First-principles data

RbSn2Br5 (I4/mcm) by PBE0 -> formation energy -1.11 eV/atom
MnWO4 (P2/c) by rVV10 -> cell volume per atom 11.6 Å³ per atom; vs experiment: volume = 11.53 Å³/atom (diffraction)
rock salt lithium bromide (No. 225), geometry optimized with r2SCAN by RPA -> bulk modulus B 30 GPa; vs experiment: bulk modulus = 23.8 GPa (rocksalt, 293 K)
CsSmGeSe4 (P212121), on the r2SCAN+rVV10 structure by PBE0 (remark: 4f levels left out) -> theoretical direct band gap 3.31 eV; vs experiment: band gap = 2.2 eV (orthorhombic)
double perovskite Ba2YbTaO6 by PBEsol -> net magnetic moment μ 0.10 μB/atom
MoPt (Pmma) by r2SCAN -> formation energy -0.35 eV/atom
paraelectric antimony sulfoiodide by LDA -> theoretical band gap 1.41 eV; vs experiment: optical gap = 1.95 eV (paraelectric, 300 K, optical absorption edge)
Ba2HgS5 (No. 62) by HSEsol -> lattice constant a 12.071 Å, cell parameter along the b axis 8.597 Å, cell parameter along the c axis 8.311 Å; vs experiment: a = 12.19, b = 8.677, c = 8.371 Å (293 K, diffraction, on the paper's own axes)
NbN (Fm-3m) by AM05 -> modulus of elasticity in shear (isotropic) 143 GPa, E_iso 376 GPa, isotropic Poisson's ratio 0.314, single-crystal elastic constant C11 748 GPa, single-crystal elastic constant C12 132 GPa, single-crystal elastic constant C13 132 GPa; vs experiment: shear modulus = 165 GPa (Voigt average of elastic constants measured by neutron scattering), Young's modulus = 360 GPa (cubic, 298 K), Poisson's ratio = 0.26 (sound velocity), C11 = 608 GPa (295 K, neutron scattering), C12 = 134 GPa (295 K, neutron scattering)
GdVO4 (I41/amd) by vdW-DF-cx -> modulus of elasticity in shear (isotropic) 45.7 GPa, E_iso 123 GPa, isotropic Poisson's ratio 0.343, single-crystal elastic constant C11 235 GPa, single-crystal elastic constant C12 45.8 GPa, single-crystal elastic constant C13 82.6 GPa
cobalt gallate (No. 74) by r2SCANh (remark: in its own antiferromagnetic order) -> net magnetic moment μ 0.00 μB/atom
rutile-type manganese(II) fluoride by r2SCAN+rVV10 -> longitudinal sound speed 5.76 km/s, transverse sound velocity vt 2.56 km/s, Debye temperature θD 353 K; vs experiment: longitudinal speed of sound = 5.779 km/s (rutile, 300 K, Hill average of single-crystal constants, pulse ultrasonic), transverse speed of sound = 2.764 km/s (rutile, 293 K, Hill average of single-crystal constants, pulse ultrasonic), Debye temperature = 392.4 K (rutile, 293 K, from elastic constants, Hill average of single-crystal constants, pulse ultrasonic)
KV4O10 (No. 63) by revPBE (remark: it relaxed far from the starting structure; without LO-TO splitting) -> maximum zone-center phonon frequency (no LO-TO splitting) 1037 1/cm
ferberite (iron tungstate) (No. 13) by PBEsol -> Fe spin magnetic moment ms 3.23 μ_B; vs experiment: ordered moment = 4.75 μB (for Fe, at 30 K, by neutron diffraction, on a powder)
cubic perovskite potassium magnesium fluoride by PBE (remark: the highest of several) -> long-wavelength LO phonon frequency ωLO 519 1/cm
Li3NiCoMnO6 (No. 5) by vdW-DF-cx -> theoretical band gap 0.74 eV